DFT results

Within PBEsol, Cu3Ag (space group I4/mmm) (on the lattice of Pd3Ag) is found to have a resistivity from phonons at 300 K (in the basal plane) of 4.673 μΩ cm, a resistivity from phonons at 300 K (along c) of 4.525 μΩ cm, an electron-phonon coupling constant λ of 0.291 and an electrons' mean free path at 300 K of 17.91 nm. Within r2SCAN, ordered BaSe0.8Te0.2 (space group Immm) (remark: doubtful) is found to have a mean electron mass of 0.42 m_e. Within PBEsol, Ir3Zn (space group P4/mmm) (remark: without LO-TO splitting) is found to have a top optical phonon of 215 cm-1. CdZn4Te5 (space group R3m) was studied in r2SCAN (remark: without LO-TO splitting), where its top optical phonon equals 195 cm-1. Within r2SCAN+SOC, MgSc2Hf (space group P4/mmm) is found to have a density of states within about 0.2 eV of the Fermi level of 0.872 states/eV per atom and a mean Fermi velocity of 2.422 10⁵ m/s. KRb3Sr4As4 (space group I4mm) was studied in optPBE-vdW, where its energy of formation equals -0.86 eV/atom. Ca2ZnO3 (space group P-3m1) was studied in PBEsol, where its bulk modulus equals 133 GPa. Within PET-OMAD-S (machine-learned potential), NiCu2In (space group P4/mmm) is found to have an elastic constant C44 of 67.78 GPa, a Poisson's ratio (Hill average) of 0.341, a longitudinal speed of sound in a polycrystal of 4.619 km/s, a transverse speed of sound in a polycrystal of 2.268 km/s and an elastic Debye temperature of 321.1 K. CaAl2Te4 (space group I422) (on the lattice of SrAl2Te4) was studied in DD-RSH-CAM, where its computed band gap equals 2.27 eV. Within PBEsol, ScZr3N4 (space group Pm-3m) is found to have an electron-phonon coupling constant λ of 0.527 and an electrons' mean free path at 300 K of 7.827 nm. ordered Rb0.5Na0.5Br (space group R-3m) was studied in r2SCAN, where its volume equals 33.3 Å³/atom. ordered K0.5Na1.5HOCl (space group Pm) was studied in MACE-MPA-0 (machine-learned potential), where its shear modulus (Hill average) equals 9.13 GPa, its Young's modulus (Hill average) equals 24.07 GPa, its highest zone-centre vibration of the computed cell equals 3646 cm⁻¹, its energy of mixing from K2HOCl and Na2HOCl in the P21/m structure equals 13.66 meV/atom, its Poisson's ratio (Hill average) equals 0.318 and its longitudinal speed of sound in a polycrystal equals 4.114 km/s. Within r2SCAN, rutile-type ruthenium oxide (+1.5% uniaxial strain along [100], other dimensions held) is found to have an electron-phonon coupling constant λ of 0.705 and an electrons' mean free path at 300 K of 5.165 nm. Within HISS+SOC, ordered SrSe0.25S0.75 (space group Cmmm) is found to have a bulk modulus of 52 GPa. Mg2Y3Sc (space group P4/mmm) (-1.5% uniaxial strain along [100]) was studied in HSE06, where its computed band gap equals 0.00 eV. Within r2SCAN, Sr2CaWO6 (space group C2/m) is found to have a density of 5.922 g/cm³, a mean distance to the nearest neighbour of 2.074 Å, a lattice constant a of 9.970 Å, a lattice constant b of 5.790 Å, a lattice constant c of 5.857 Å and a β of the conventional cell of 124.8 °. Within HISS, Mg2Cd (space group C2/c) is found to have a volume of 21.8 Å³/atom. Within vdW-DF3-opt1, C4N6 (space group Cmce) is found to have a lowest optical phonon at the zone centre (negative if imaginary) of 54.93 cm⁻¹. ordered Ba0.75Sr0.25C2 (space group C2) was studied in r2SCAN, where its density equals 3.680 g/cm³, its mean distance to the nearest neighbour equals 1.803 Å, its lattice constant a equals 15.50 Å, its lattice constant b equals 4.634 Å, its lattice constant c equals 7.534 Å and its β of the conventional cell equals 96.73 °. vanadium ditelluride (space group P-6m2) (+2% biaxial strain in the (0001) plane) was studied in r2SCAN-L, where its largest spin moment on one atom equals 1.178 μB. Within HSE06+BSE, LaHBrI (space group R3m) (remark: doubtful) is found to have a binding energy of the lowest direct exciton of 0.551 eV, an energy of the lowest bright exciton of 4.004 eV and a refractive index at 589 nm with excitons of 2.322. Within HSE06, TiTaInC (space group P-6m2) is found to have a density of states within about 0.2 eV of the Fermi level of 0.260 states/eV per atom. MoRuAu (space group Fmm2) was studied in r2SCAN, where its density equals 13.89 g/cm³, its mean distance to the nearest neighbour equals 2.654 Å and its mean distance from Mo to its 14 nearest neighbours equals 2.912 Å. Within SCAN+rVV10, BaAu2InSn (space group I-4m2) is found to have a volume of 25.3 Å³/atom. Ti4AuAg (space group P4/mmm) was studied in HSE06, where its density of states within about 0.2 eV of the Fermi level equals 0.327 states/eV per atom. Within HSEsol, zirconium diselenide (space group P21/m) is found to have a computed band gap of 1.09 eV. In the lab, ZrSe2 (P-3m1) shows an optical gap of 1.2 eV (nominal composition, actually Se-deficient, optical measurements). MgGa2HfO6 (space group R3) was studied in PBEsol, where its volume equals 10.5 Å³/atom. Al2Ir (space group Pmmm) was studied in r2SCAN, where its energy of formation equals -0.69 eV/atom. Within SevenNet-0 (machine-learned potential), potassium sulphite (space group P-3m1) is found to have an energy of formation of -1.76 eV/atom. Experiment gives it a formation enthalpy of -1126.8 kJ/mol (298.15 K). scandium trifluoride (space group R-3c) was studied in PET-MAD-S 1.6 (machine-learned potential), where its volume equals 16.3 Å³/atom. In the lab, ScF3 (Pm-3m) shows a volume of 16.15 Å³/atom (300 K, diffraction). CsTlTe (space group P3m1) was studied in MS2, where its energy of formation equals -0.63 eV/atom. Within PET-OMAD-S (machine-learned potential), RbGaTe2 (space group I4/mcm) is found to have a shear modulus (Hill average) of 13.22 GPa, a Young's modulus (Hill average) of 32.45 GPa, an elastic constant C11 of 34.32 GPa, an elastic constant C12 of 11.70 GPa, an elastic constant C13 of 8.71 GPa and an elastic constant C33 of 53.57 GPa.